| Formula | Symmetry | Case | Theory | Remark | Result | measured |
|---|---|---|---|---|---|---|
| rhombohedral SnMnO3 | R3c | - | GGA-PBEsol | not the ground state | electronic DOS in a window of about ±0.4 eV centered on the Fermi energy 0.118 states/eV per atom; spin polarisation near the Fermi level 71.41 %; largest atomic spin magnetic moment 4.286 Bohr magnetons | - |
| trigonal MoTaN2 | P3m1 | neutral H interstitial (H(i)), 32-atom cell | RPBE | - | electronic DOS in a window of about ±0.4 eV centered on the Fermi energy 0.374 states/eV per atom | - |
| Zn5S2Te3 | R3m | (11-20) surface, 8.2 Å film | GGA-PBEsol | - | electron affinity (EA) 3.60 eV | - |
| monoclinic Al4GaInN6 | Cm | neutral antisite In on the Al sublattice (InAl) (site 2 of 4), 36-atom cell | GGA-PBEsol | - | mean radial shift ⟨Δr⟩ of the defect's first neighbours (negative if inward) 0.197 Å; largest displacement of a host atom 0.211 Å | - |
| TiO2-II | - | - | LDA | - | E_form -3.46 eV per atom | TiO2 (TiO2 type): formation enthalpy = -945 kJ/mol |
| HfZr3CN3 | P3m1 | B substituting for C, 1 in 4 | r²SCAN | - | substitution energy 1.50 eV | - |
| monoclinic Ni6Co | C2/m | (1 0 0) face, 9.9 Å film | GGA-PBEsol | - | surface formation energy 2.62 J m-2 | - |
| trigonal GaCuSSe | P3m1 | (11-20) face, 7.9 Å film | GGA-PBE | - | surface formation energy 0.11 J m-2 | - |
| monoclinic PtSnS2Se2 | Pm | neutral antisite Pt on the Se sublattice (PtSe) (next to 2 Pt and 1 Sn), 24-atom cell | HSE06@PBE | - | computed maximum bandgap in the neighbourhood of the Fermi energy 1.237 eV; computed electronic gap between occupied and empty levels 1.237 eV | - |
| rhombohedral AlBNAs | R3m | (11-20) face, 6.5 Å film | HSE06@PBE | - | computed band-gap energy 1.98 eV | - |
| rhombohedral Ag3CuRu4 | R-3m | - | PET-OMAD-S (machine-learned potential) | - | V/N 14.3 Å3/atom | - |
| ordered Sn0.5Ge0.25Si0.25 | - | thin (010)-oriented layer, about 8 Å thick (on the ordered crystal's own axes) | WC | doubtful | electronic DOS in a window of about ±0.2 eV centered on the Fermi energy 0.499 states/eV per atom | - |
| monoclinic Sn3SeTe2 | C2/m | (0 1 0) face, 19.7 Å film | GGA-PBEsol | - | surface formation energy 0.36 J m-2 | - |
| rhombohedral CrTiC2 | R-3m | - | r²SCAN | - | a 2.949 Å; unit-cell edge length c 14.53 Å | - |
| tetragonal SnKO3 | P4mm | Pb-for-Sn substitution (PbSn), 25% Pb | GGA-PBE | doubtful | electronic DOS in a window of about ±0.4 eV centered on the Fermi energy 0.760 states/eV per atom | - |
| Sb2Te3 | - | two-dimensional crystal | PBE+D3 | - | ionisation energy 4.98 eV | - |
| orthorhombic ordered Hf0.25Zr0.75O2 | Amm2 | - | r²SCAN | - | static dielectric constant κ 63.9 | - |
| monoclinic Ta2InLuO8 | P2 | Hf-for-Lu substitution (HfLu), 1 in 4 | r²SCAN | - | a 4.916 Å; unit cell dimension b 5.760 Å; unit-cell edge length c 5.192 Å; average of the 6 shortest interatomic distances from the doping site 2.106 Å; relative variation of the volume per atom -0.257 % | - |
| KO3Cl | - | (010) film, about 8 Å thick, with S for the outermost O | LDA | - | ionisation energy 6.33 eV | - |
| monoclinic ordered Hf0.5Zr0.5S1.5Te0.5 | Cm | two-dimensional crystal, 1 layer | GGA-PBE | doubtful: it includes the strain energy of another functional's geometry | E_form -1.39 eV per atom | - |
| monoclinic BiSbTe3 | C2/m | - | r²SCAN | - | electronic DOS in a window of about ±0.4 eV centered on the Fermi energy 0.186 states/eV per atom | - |
| hexagonal GaYMg | P-62m | (10-10) face, 6.2 Å film | r²SCAN | - | E_vac − EF 3.01 eV | - |
| rhombohedral ordered Cs0.5Rb0.5F | R-3m | (11-20) face, 6.3 Å film | WC | doubtful: it includes the strain energy of another functional's geometry | surface formation energy 0.30 J m-2 | - |
| TiZrO4 | P-421m | (100) surface, 7.2 Å film | GGA-PBE | - | computed minimum direct band gap 2.550 eV | bulk TiZrO4 (alloy, Pbcn): band gap = 3.65 eV (diffuse reflectance at room temperature) |